ScVO<sub>4</sub> in P2/c was studied in LDA+U (remark: doubtful: it includes the strain energy of another functional's geometry), where its relative energy E<sub>rel</sub> (reference: I41/amd structure) equals -29.63 meV/atom.

Within HSE06 hybrid DFT, YLiO<sub>2</sub> in P6<sub>3</sub>/mmc is found to have a computed band gap E<sub>g</sub> of 4.86 eV.

Within r2SCAN meta-GGA, Al6PAs4Sb in P3m1 is found to have an average volume per atom of 23.5 Å3/atom.

Within WC, NaGaO<sub>2</sub> in R-3m is found to have a median photon energy of the optical transitions of 7.157 eV.

WRuNi<sub>2</sub> in I-4m2 was studied in r2SCAN meta-GGA, where its E<sub>f</sub> equals -0.02 eV per atom.

In the lab, ZnSiO3 (phase not stated) shows a formation enthalpy of -1263 kJ/mol (298 K). ZnSiO3 in Pm-3m was studied in DFT (PBEsol), where its E<sub>f</sub> equals -1.81 eV per atom.

LiScNiSi in F-43m (-1.2% equibiaxial strain in (001)) was studied in DFT (PBEsol), where its average volume per atom equals 12.8 Å3/atom.

Ni3Pd3In2Sn4 in Imm2 was studied in r2SCAN+rVV10, where its average volume per atom equals 18.6 Å3/atom.

Zr<sub>6</sub>CN<sub>5</sub> in P4/mmm was studied in r2SCAN meta-GGA, where its resistivity ρ at 300 K equals 17.7 μΩ-cm.

Within DFT (PBEsol), BaCu<sub>2</sub>As<sub>2</sub> in P4/nmm (remark: without LO-TO splitting) is found to have a top zone-centre optical mode of 197 1/cm.

InGa<sub>5</sub>NPSb<sub>4</sub> in Pmm2 was studied in DFT (PBEsol), where its average volume per atom equals 24.3 Å3/atom.

Hg2CuTi-type Ti<sub>2</sub>CoAl was studied in HSEsol (remark: doubtful), where its highest spin magnetic moment among all atomic sites equals 1.476 μB.

InGa<sub>3</sub>PSb<sub>3</sub> in Pmm2 (in the unit cell of InAl<sub>3</sub>PSb<sub>3</sub>) was studied in HSE06 hybrid DFT, where its frequency of the lowest Γ-point optical mode (negative values denote imaginary frequencies) equals 42.24 1/cm.

In experiments on CdS (phase not stated), the band gap is 2.4 eV (direct, bulk). CdS in R3m was studied in DD-RSH-CAM, where its computed band gap E<sub>g</sub> equals 2.71 eV.

Within vdW-DF-cx, SrCo<sub>3</sub>AlGa in P6<sub>3</sub>/mmc is found to have a DOS near E<sub>F</sub> (about ±0.4 eV) of 1.208 states/eV per atom, a spin polarization near the Fermi level of -51.31 % and a highest spin magnetic moment among all atomic sites of 0.694 μB.

PbSn<sub>2</sub>ZnS<sub>4</sub> in Cm (+3% equibiaxial strain in (100)) was studied in DFT (PBEsol) (remark: without LO-TO splitting), where its top zone-centre optical mode equals 309 1/cm.

Ti<sub>2</sub>CoIn in F-43m was studied in PBEsol+SOC, where its net magnetic moment μ equals 0.50 μ_B/atom.

As measured, NaYS2 (R-3m) has a = 3.96 Å (X-ray diffraction). NaYS<sub>2</sub> in R-3m was studied in r2SCAN meta-GGA, where its density equals 3.239 g/cm^3, its average nearest-neighbour interatomic distance equals 2.788 angstrom, its lattice constant a equals 3.972 angstrom, its lattice parameter c equals 19.81 angstrom and its average Y-site bond length (6 nearest neighbors) equals 2.748 angstrom.

AcScTeO<sub>6</sub> in P312 was studied in WC, where its computed E<sub>g</sub>^dir equals 3.023 eV.

Zr<sub>2</sub>InN MAX phase was studied in HSE12, where its DOS near E<sub>F</sub> (about ±0.2 eV) equals 0.308 states/eV per atom.

Within r2SCAN+D3(BJ), K2NaSbO4 in I-4 is found to have an E<sub>f</sub> of -1.76 eV per atom.

Within DFT (PBEsol), TlYTe<sub>2</sub> in R3m (remark: doubtful: the gap is so narrow that the bands may be inverted) is found to have a conduction-band effective mass of 0.39 m_0.

Tl<sub>2</sub>SnPbS<sub>3</sub> in Cm was studied in r2SCAN+rVV10+SOC, where its E<sub>f</sub> equals -0.49 eV per atom.

MgPd<sub>2</sub>Sn in Fm-3m was studied in HSE06 hybrid DFT, where its average volume per atom equals 16.7 Å3/atom.

Within HSE06 hybrid DFT, SrMgS4 in I222 is found to have a computed E<sub>g</sub>^dir of 3.382 eV.

Within DFT (PBEsol), Li3NbS3Te in R3m (-2% biaxial strain in the (0001) plane) (remark: without LO-TO splitting) is found to have a top zone-centre optical mode of 477 1/cm.

Within DFT (PBEsol), ScPtNiZn in I-4m2 is found to have a DOS near E<sub>F</sub> (about ±0.2 eV) of 0.377 states/eV per atom, an average Fermi velocity of 5.539 10⁵ m/s, a VRH shear modulus G of 56.36 GPa, an aggregate Young's modulus Y (VRH) of 151.1 GPa, a C<sub>11</sub> of 191.9 GPa and a C<sub>12</sub> of 132.2 GPa.

Within MACE-MPA-0 (machine-learned potential), Cd<sub>2</sub>Hg<sub>5</sub>Te<sub>7</sub> in R3m is found to have a VRH shear modulus G of 13.67 GPa, an aggregate Young's modulus Y (VRH) of 36.41 GPa, a C<sub>11</sub> of 59.37 GPa, a C<sub>12</sub> of 27.31 GPa, a C<sub>13</sub> of 22.48 GPa and a C<sub>33</sub> of 61.93 GPa.

Within DFT (PBEsol), cesium hexachlororuthenate(IV) in #225 is found to have a net magnetic moment μ of 0.22 μ_B/atom.

Within r2SCAN meta-GGA, Al<sub>5</sub>N<sub>2</sub>PAs<sub>2</sub> in R3m (external pressure of 2 GPa) is found to have a lattice constant a of 3.589 angstrom, a lattice parameter c of 44.75 angstrom, a density of 3.429 g/cm^3, an average nearest-neighbour interatomic distance of 2.113 angstrom, a smallest first-neighbour distance of aluminum of 1.868 angstrom and a d<sub>max</sub> from Al to its first coordination shell of 2.402 angstrom.

Within r2SCAN meta-GGA, MgAu<sub>2</sub>Sn in P4/mmm is found to have a DOS near E<sub>F</sub> (about ±0.2 eV) of 0.315 states/eV per atom, an ω<sub>p</sub> (basal plane) of 8.228 eV, a bulk resistivity × MFP, directional mean of 9.005 10⁻¹⁶ Ω m² and a ρλ perpendicular to the c-axis of 10.19 10⁻¹⁶ Ω m².

SrLa<sub>2</sub>O<sub>2</sub>F<sub>4</sub> in I4/mmm was studied in SevenNet-0+D3(BJ) (machine-learned potential), where its frequency of the lowest Γ-point optical mode (negative values denote imaginary frequencies) equals 18.37 1/cm.